Calculated properties

Calculations on O6PbSnTi2 in P4mm with PBEsol yield a static dielectric constant κ of 49.
Calculations on In3NSb2 in Immm (at 4.5 GPa) with PBE+D3(BJ) yield a longest In–X distance (X = first-shell neighbor) of 2.668 angstrom and a relative change in volume ΔV/V0 of -6.923 %.
With PET-MAD-S 1.6 (machine-learned potential), we obtain for B4CdSi in Pmmm a compression modulus of 147 GPa.
With GLLB-SC, we obtain for high quartz (O2Si) (remark: doubtful) a hole conductivity effective mass (directional harmonic mean) of 5.195 m_0.
With MACE-MPA-0 (machine-learned potential), we obtain for HfLi8O6 in R-3 a cell volume per atom of 9 Å3/atom.
With PBE, we obtain for Ni7PdSi8 in Pm (+0.5% biaxial strain in the (010) plane) a longest Si–X distance (X = first-shell neighbor) of 2.784 angstrom and an out-of-plane strain ε⊥ for the (010) orientation of -0.864 %.
In the lab, CdSe0.25S0.75 (alloy, P63mc) shows a refractive index of 2.32 (film, transmission). With PBE, we obtain for Cd4S3Se in R3m (remark: doubtful) a relative permittivity εr (electronic contribution, averaged over directions) of 6.813 and a long-wavelength refractive index n∞ averaged over polarisation directions of 2.610.
With GW (G₀W₀@PBE), we obtain for GeSi2O6 in C2 a theoretical bandgap energy of 7.4 eV.
With LDA, we obtain for CsCl-type AlRu (-1.5% uniaxial strain along [001]) a lowest zone-center optical phonon frequency (negative if imaginary) of 324.1 cm^-1.
In the lab, RuTi (Pm-3m) shows a volume of 14.42 Å³/atom (diffraction). With PBEsol, we obtain for B2 RuTi a cell volume per atom of 14 Å3/atom.
With r2SCAN, we obtain for AgS2Y in R-3m (on the lattice of NaYS2) a theoretical Eg^dir of 2.794 eV.
With PBEsol, we obtain for Cu2InGaO4 in C2/m (at 2.5 GPa) a lowest zone-center optical phonon frequency (negative if imaginary) of 95.78 cm^-1.
With PBEsol, we obtain for BaCaO6Zr2 in P4/mmm (on the lattice of BaSrZr2O6) a Hill shear modulus of 78.11 GPa, a Young's modulus E in the Hill approximation of 200.7 GPa, a second-order elastic constant C11 of 315.0 GPa, a second-order elastic constant C12 of 79.59 GPa and a second-order elastic constant C13 of 72.34 GPa.
Calculations on Ti3SnC4 in P-43m with r²SCAN+SOC yield a cell volume per atom of 14 Å3/atom.
Calculations on MgAg2La in Fm-3m with PBE yield a cell volume per atom of 24 Å3/atom.
With PBEsol, we obtain for NaS2V in C2/m (+1.5% biaxial strain in the (001) plane) a longest S–X distance (X = first-shell neighbor) of 2.437 angstrom and an out-of-plane strain ε⊥ for the (001) orientation of -1.107 %.
With PBEsol, we obtain for CoNi2PtSi4 in Pm an average nearest-neighbor distance at the 10-coordinate Co site of 2.455 angstrom.
As measured, BN (hexagonal layered, P63/mmc) has a smallest direct gap of 6.36 eV (film, 300 K, photocurrent excitation spectroscopy). Calculations on h-BN in P63/mmc (+2% biaxial strain in the (0001) plane) with HSE06@PBE yield a theoretical Eg^dir of 4.675 eV.
Calculations on CHfNTa in P3m1 (P3m1 order with 25% unlike pairs) with PBEsol yield a D(E) averaged from about 0.4 eV below to about 0.4 eV above EF of 0.598 states/eV per atom.
Experiment gives Co (P63/mmc) a saturation moment per atom of 1.72 μB (from saturation magnetisation). With PBEsol, we obtain for hcp Co in P63/mmc a total magnetic moment per atom of 1.6 μB per atom.
With WC, we obtain for C2HfTa in P-6m2 (on the lattice of TaNbC2) a D(E) averaged from about 0.2 eV below to about 0.2 eV above EF of 0.269 states/eV per atom and an average Fermi velocity of 6.316 10⁵ m/s.
With PBE, we obtain for AlB2Mn2 MAB phase in Cmmm (+1% uniaxial strain along [100]) a longest Al–X distance (X = first-shell neighbor) of 2.274 angstrom and a mean strain normal to the load axis of -0.291 %.
Calculations on a freestanding sheet of AlInO3 with LAK (remark: doubtful) yield an electron affinity χ of 7.0 eV.
With HSE06@PBE, we obtain for In2GaAlO6 in P-6m2 (at 9 GPa) a theoretical Eg^dir of 3.879 eV.
Calculations on Ga2CO in P3m1 with LAK yield a D(E) averaged from about 0.2 eV below to about 0.2 eV above EF of 0.104 states/eV per atom.
Calculations on YAlO3 in R-3c (+1.5% biaxial strain in the (0001) plane) with PBE yield an out-of-plane strain ε⊥ for the (0001) orientation of -0.698 %.
With r2SCAN, we obtain for arsenopyrite AsFeS (-2.25% biaxial strain in the (001) plane, other dimensions held) (remark: doubtful) a hole conductivity effective mass (directional harmonic mean) of 1.468 m_0.
With PBE, we obtain for a sheet of WSSe (remark: doubtful) an E_vac − E_VBM of 5.1 eV.
Calculations on Ge3Si5 in P-43m (-0.75% uniaxial strain along [110]) with Tersoff (force field) yield a strain-induced change in total energy of 0.530 meV per atom and a stress along the uniaxial loading direction (positive for tension) of -1.081 GPa.
Calculations on O4SiSn in F-43m (at 1.5 GPa) with B3LYP yield a theoretical bandgap energy of 5.2 eV.
Experimentally, unstrained CuI (γ, F-43m) has a hole mass of 1.4 m_e. With PBEsol, we obtain for γ-CuI in F-43m (-2.25% biaxial strain in the (111) plane) a hole conductivity effective mass (directional harmonic mean) of 0.392 m_0, a strain-induced change in total energy of 7.611 meV per atom and a mean in-plane stress (negative in compression) of -2.020 GPa.
Calculations on Fe4Ni3Pt in C2/m (+2% biaxial strain in the (001) plane) with PBEsol yield an a-axis lattice constant of 8.993 angstrom, a b of 5.154 angstrom, a c-axis lattice parameter of 4.357 angstrom, a density ρ of 10.45 g cm⁻³, an average nearest-neighbour interatomic distance of 2.499 angstrom and a shortest bond length from Pt to its first coordination sphere of 2.556 angstrom.